Calculated properties

formula	space group	system	experimental value	method	remark	result
YFe3Al2	P6/mmm	-	-	DFT-r2SCAN	-	shear modulus μ 66 GPa; elastic modulus 165 GPa
rhombohedral Fe(OH)$_3$·H$_2$O	R3	-	-	r2SCAN+U+rVV10	-	volume 8 Å³/atom
tetragonal Ca$_4$As$_2$Te	I$\bar{4}$2d	-	-	DFT-r2SCAN	-	net magnetization 0.0 μB/atom
monoclinic Ga$_3$VO$_6$	Cm	-	-	r2SCAN+U	-	volume 11 Å³/atom
rhombohedral Ca$_4$NiO$_5$	R$\bar{3}$m	-	-	r2SCAN+U	-	largest local moment 1.70 μ_B; saturation magnetization 0.00 T; energy change from FM to the most stable non-FM ordering -1 meV per magnetic atom
CaCo3Cu5	Amm2	-	-	DFT-r2SCAN	the magnetic order is undecided	net magnetization 0.6 μB/atom
rhombohedral Ag$_3$VO$_4$ (silver orthovanadate)	R$\bar{3}$	-	-	DFT-r2SCAN	-	ΔE$_f$ -1.2 eV atom⁻¹
orthorhombic ThMnZnSi	Cmcm	-	-	DFT-r2SCAN	-	net magnetization 0.0 μB/atom
orthorhombic Zn$_2$TiTe$_4$	Pnnm	NM calculation	-	r2SCAN+rVV10	-	density 5.90 g/cm3; E$_{coh}$ 3.22 eV atom⁻¹; D(E$_F$) 0.181 per eV per atom
orthorhombic SrNiN	Pnma	-	-	DFT-r2SCAN	-	volume 17 Å³/atom
triclinic NiCO$_3$·5H$_2$O	P$\bar{1}$	-	-	r2SCAN+rVV10	-	shear modulus μ 17 GPa; elastic modulus 42 GPa
Fe4Co3Ni	Im-3m	(110) surface	-	DFT-PBEsol	-	surface energy 2.5 J/m2
tetragonal ordered Mg$_{0.5}$Zn$_{0.5}$Se(103) surface	I$\bar{4}$2d	-	-	DFT-r2SCAN	-	surface energy 0.6 J/m2
MnPd2Pt2	C2/m	-	-	DFT-r2SCAN	-	ΔE$_f$ -0.3 eV atom⁻¹
cubic Sr$_2$AlOsO$_6$	Fm$\bar{3}$m	-	-	DFT-r2SCAN	-	shear modulus μ 108 GPa; elastic modulus 272 GPa
Ti2O3	Immm	double counting: following, bands: pbesol, kelvin: 600	Ti2O3 (corundum, R-3c): band gap = 0.2 eV (optical conductivity)	PBEsol+DMFT at 600 K, paramagnetic	-	charge gap of the paramagnetic DMFT solution 0.0 eV; m*/m$_{DFT}$ from DMFT 1.59; DMFT-calculated electronic heat capacity coefficient per f.u. 16.6 mJ/(mol K²); max. long-lived local moment m$_z$ (DMFT, PM phase) 0.28 μ_B; largest equal-time local moment ⟨m_z²⟩^(1/2) from dynamical mean-field theory (DMFT) 1.33 μ_B
orthorhombic Sc$_2$Ge$_5$	Imma	-	-	DFT-r2SCAN	-	net magnetization 0.0 μB/atom
monoclinic BiSc$_3$Te$_6$	P2$_1$/m	-	-	r2SCAN+rVV10	-	density 5.80 g/cm3; decomposition energy ΔE$_d$ (compound minus competing phases) 24 meV per atom; E$_{coh}$ 4.15 eV atom⁻¹
orthorhombic CaYNiF$_7$	Pnma	-	-	r2SCAN+U	-	theoretical direct gap E$_g$^dir 5.41 eV
rhombohedral Sb$_4$Te$_3$	R$\bar{3}$m	-	-	r2SCAN+rVV10	-	shear modulus μ 16 GPa; elastic modulus 42 GPa
monoclinic Na$_5$Cd$_2$InZr$_2$O$_{10}$	C2/m	-	-	DFT-HSE06	-	net magnetization 0.0 μB/atom
tetragonal Bi (elemental bismuth)	I4$_1$/amd	-	Bi (R-3m): volume = 34.99 Å³/atom (4 K, diffraction)	r2SCAN+rVV10	-	volume 33 Å³/atom
CrAl3	I4/mmm	-	-	DFT-r2SCAN	-	net magnetization 0.0 μB/atom
PrZn3WN5	Pna21	-	-	DFT-r2SCAN	-	ΔE$_f$ -0.6 eV atom⁻¹
cubic Sc$_{46}$Ta$_{15}$Ag$_{47}$	Fm$\bar{3}$m	-	-	DFT-r2SCAN	-	volume 20 Å³/atom
monoclinic Bi$_4$Se$_5$	P2$_1$/m	-	-	DFT-r2SCAN	-	ΔE$_f$ -0.4 eV atom⁻¹
PtIrBr7	P21/c	-	-	r2SCAN+rVV10	-	net magnetization 0.0 μB/atom
rhombohedral Y$_2$O$_3$ (yttrium(III) oxide)	R$\bar{3}$c	-	Y2O3 (Ia-3): shear modulus = 65 GPa, Young's modulus = 175 GPa (298 K)	DFT-r2SCAN	-	shear modulus μ 67 GPa; elastic modulus 174 GPa
hexagonal Mg$_3$As$_2$ (trimagnesium diarsenide)	P6$_3$/mmc	-	Mg3As2 (phase not stated): density = 3.148 g/cm³ (298 K)	r2SCAN+rVV10	-	density 3.11 g/cm3; E$_{coh}$ 3.04 eV atom⁻¹
cubic MnCoAs(331) surface	F$\bar{4}$3m	-	-	DFT-r2SCAN	-	surface energy 1.6 J/m2
In2GaTe4Br	C2	-	-	r2SCAN+rVV10	-	decomposition energy ΔE$_d$ (compound minus competing phases) 55 meV per atom
hexagonal VWC$_2$	P6$_3$/mmc	-	-	DFT-r2SCAN	-	volume 10 Å³/atom